1. Ba2Au6AgZn (C2/m): MACE-MPA-0 (machine-learned potential) (remark: doubtful) formation energy -0.4 eV per atom
2. rock-salt lead polonide, (001) surface plane, 13.1-Å-thick slab: HSE12s electron affinity 3.6 eV
3. tetragonal KNaLaNbO5 (P4/nmm), tin incorporated on the niobium sublattice, substituted fraction x = 1/4: MS1 (remark: doubtful: it includes the strain energy of another functional's geometry) substitution energy 7.1 eV
4. TiNb2Ru3 (P-3m1), (11-20) surface, 4.4 Å film: HSE12 (remark: doubtful: it includes the strain energy of another functional's geometry) surface energy 2.3 J/m²
5. tetragonal Ba4BiSe2 (I4_1/amd), yttrium incorporated on the barium sublattice, substituted fraction x = 1/16: WC (remark: doubtful: it includes the strain energy of another functional's geometry) substitution energy 1.1 eV
6. V2Mo2Al3 (R-3m): DFT (PBEsol) density of states within about 0.4 eV of the Fermi level 0.603 states/eV per atom
7. tetragonal CoPd2 (I4/mmm), (001) surface plane, 22.2-Å-thick slab: DFT (PBEsol) magnetic moment 0.9 μB per atom
8. V2Cr2GaSe8 (Imm2): r2SCAN+rVV10 magnetic moment 0.7 μB per atom
9. cubic Mg8SiSn3 (Pm-3m), (111) surface plane, 7.7-Å-thick slab: DFT (PBEsol) calculated band gap 0.4 eV
10. triclinic Rh2CuAgAl8 (P-1), neutral antisite copper on the aluminum sublattice (site 2 of 4), 24-atom simulation cell: r2SCAN meta-GGA mean outward shift of the defect site's first shell of neighbours -0.025 Å, largest shift of a host atom 0.226 Å
11. Mg2SbAsTe4Br2 (Cm): HSE06 hybrid DFT mean distance from Sb to its 5 nearest neighbours 3.049 Å, mean distance from As to its 5 nearest neighbours 2.912 Å
12. hexagonal SrCuGe (P6_3/mmc), (11-20) surface plane, 8.3-Å-thick slab: DFT (PBEsol) surface energy 1.0 J/m²
13. orthorhombic HfO2 (hafnium oxide) (Pmn2_1), (100) surface plane, 3.4-Å-thick slab: MS1 (remark: doubtful: it includes the strain energy of another functional's geometry) surface energy 1.2 J/m²
14. tetragonal Sc3GeN (P4/mbm), (100) surface plane, 9.1-Å-thick slab: r2SCAN+SOC (remark: doubtful: it includes the strain energy of another functional's geometry) surface energy 1.4 J/m²
15. rhombohedral TiMo4 (R-3m), (0001) surface plane, 4.5-Å-thick slab: EAM (force field) surface energy 2.8 J/m²
16. Hf2Ni2Sn (P42/mnm), (101) surface, 9.7 Å film: DFT (PBEsol) work function 4.0 eV
17. NbV2W3Mo6 (Cmmm), (010) surface, 14.0 Å film: r2SCAN meta-GGA surface energy 3.7 J/m²
18. tetragonal CdZn4S4Se (I-4m2): Stillinger-Weber (force field) shear modulus (Hill average) 31.47 GPa, Young's modulus (Hill average) 83.22 GPa, elastic constant C11 126.6 GPa, elastic constant C12 47.96 GPa, elastic constant C13 60.00 GPa, elastic constant C33 113.1 GPa
19. hexagonal BaAl2Ga2O7 (P6_3/m): r2SCAN meta-GGA hole mass (harmonic mean over directions) 2.276 m_e, shear modulus (Hill average) 79.78 GPa, Young's modulus (Hill average) 205.3 GPa, elastic constant C11 265.0 GPa, elastic constant C12 127.0 GPa, elastic constant C13 85.68 GPa
20. cubic Mn2IrSi (F-43m), (110) surface plane, 4.1-Å-thick slab: HISS calculated band gap 0.0 eV
21. tetragonal LaScPd2 (P4/mmm), neutral antisite lanthanum on the palladium sublattice, relative to the pure elements, supercell of 32 atoms: HSE06 hybrid DFT (remark: doubtful: it includes the strain energy of another functional's geometry) formation energy 3.1 eV
22. hexagonal Sr2PdGa3 (P-6m2), (11-20) surface plane, 6.5-Å-thick slab: DFT (PBEsol) work function 3.6 eV
23. tetragonal RhNi (I4_1/amd), neutral hydrogen interstitial, Rh-rich limit, 36-atom supercell: HSE06 hybrid DFT (remark: doubtful: it includes the strain energy of another functional's geometry) formation energy 0.0 eV
24. beta-MoNi4, (101) surface plane, 8.9-Å-thick slab: HSE06 hybrid DFT calculated band gap 0.0 eV; vs lab value: bulk MoNi4 (I4/m): band gap = 0 eV (metallic, no gap)